Formula, Symmetry, Case, experimental value, Theory, Result
Li3ScBr6, "C2, monoclinic", -, -, DFT-HSE06, E_f -1.8 eV/atom
Heusler YMgZn2, -, (110) facet, -, DFT-r2SCAN, work function 4.0 eV
Sr2PtN2, I4/mmm, (110) surface, -, DFT-r2SCAN, γ_surf 0.6 J m⁻²
Lu2(CN2)3, "R-3c, rhombohedral", -, -, a fit to the RPA's screening (on r2SCAN's bands), inverse screening length 1.28 Å⁻¹
BiSc3S6, "Fdd2, orthorhombic", -, -, r2SCAN+rVV10, E_f -1.7 eV/atom
TiV6Mo3, "P21/m, monoclinic", -, -, DFT-r2SCAN, E_f -0.1 eV/atom
AgAuS, "P21/m, monoclinic", -, -, DFT-r2SCAN, modulus of elasticity in shear 11 GPa; elastic modulus 30 GPa
Pd3Bi2S2, "C2/m, monoclinic", -, -, "r2SCAN+rVV10, from the Fermi surface", average plasma frequency ω_p 3.58 eV
Sc4MgIn3, "I4/mmm, tetragonal", -, -, DFT-r2SCAN, modulus of elasticity in shear 36 GPa; elastic modulus 92 GPa
TlZr3N2, "P63/mmc, hexagonal", -, -, DFT-r2SCAN, total magnetic moment per atom 0.0 Bohr magnetons per atom
TlUO3, "Pm-3m, cubic", -, -, DFT-r2SCAN, total magnetic moment per atom 0.0 Bohr magnetons per atom
trirutile ZnSb2O6, -, -, "band gap = 3.35 eV (powder, UV-vis diffuse reflectance)", PBE0, electronic band gap at the PBE0 level 3.44 eV